Simulation summary

When ordered Cu2Zn0.5Cd0.5GeSSe3 [Cm, monoclinic] (at 3 GPa) is calculated with DFT-HSE06, the calculated band gap is 1.2 eV. When LiVRuSi [F-43m, cubic] (on the lattice of LiTaRuSi) is calculated with DFT (LDA) (remark: doubtful: the gap is so narrow that the bands may be crossed or inverted), the calculated band gap is 0.1 eV. We ran DFT-PBEsol on SrNbS3 [Pm-3m, cubic] and found that its formation energy is -1.4 eV per atom. When C4H6O2Se2 [P-1, triclinic] is calculated with r²SCAN+D3(BJ), the calculated band gap is 2.0 eV. We ran N12 on Nb4Ru3PtSi8 [I-42m, tetragonal] (on the lattice of Nb4Ni3PtSi8) and found that its density of states within about 0.4 eV of the Fermi level is 0.696 states/eV per atom. We ran EAM (force field) on Ti3TaCo4Al4 [Pmm2] (remark: doubtful: it relaxed to a cell whose proportions differ from the given one's by over 8%) and found that its volume is 15 Å³ per atom. We ran optB88-vdW on Sc2C [P-3m1, trigonal] (at 16 GPa) and found that its reflectance at 589 nm is 39.95 %, its refractive index at 589 nm is 2.795, its extinction coefficient at 589 nm is 2.053, its refractive index at 193 nm is 1.713 and its extinction coefficient at 193 nm is 1.683. When Cr3Ge [Fm-3m] (+1% biaxial strain in the (111) plane) is calculated with LDA (VWN), the net magnetic moment is 0.2 μB per atom. When Ta3V3N10 [Amm2, orthorhombic] (+0.5% biaxial strain in the (001) plane) is calculated with DFT-r2SCAN, the longest distance from Ta to its first shell of neighbours is 2.161 Å and the strain normal to the (001) plane is -0.405 %. When ZnSnSe3 [R-3] is calculated with DFT-r2SCAN, the mean electron effective mass is 0.11 electron masses. When Sn3SeTe2 [P-3m1, trigonal] (P3m1 order with 17% unlike pairs) is calculated with DFT-PBEsol, the energy relative to the P-3m1 order with 33% unlike pairs is 1.036 meV/atom. We ran rVV10 on C6H4BrNO [P21] (at 3 GPa) and found that its lowest optical phonon at the zone centre (negative if imaginary) is 58.70 cm⁻¹. We ran DFT-PBEsol on ordered Hf0.25Zr0.75CoFeIn [P-43m, cubic] and found that its formation energy is -0.2 eV per atom. We ran DFT-PBEsol on Mg4In4Ge [Cm, monoclinic] and found that its calculated band gap is 0.0 eV. When Co2Cu4Al [R3m, rhombohedral] is calculated with DFT-PBEsol, the formation energy is 0.0 eV per atom. When Cs2SiF6 [Fm-3m, cubic] is calculated with DFT-PBEsol (remark: without LO-TO splitting), the highest zone-center phonon frequency is 710 cm⁻¹. In experiments on it, the highest zone-centre phonon is 723 cm⁻¹ (powder, infrared absorption in Nujol mull).